* B1 sodium hydride: AM05 bulk modulus 22 GPa [measured: bulk modulus 19.4 GPa (powder, high-pressure X-ray diffraction)]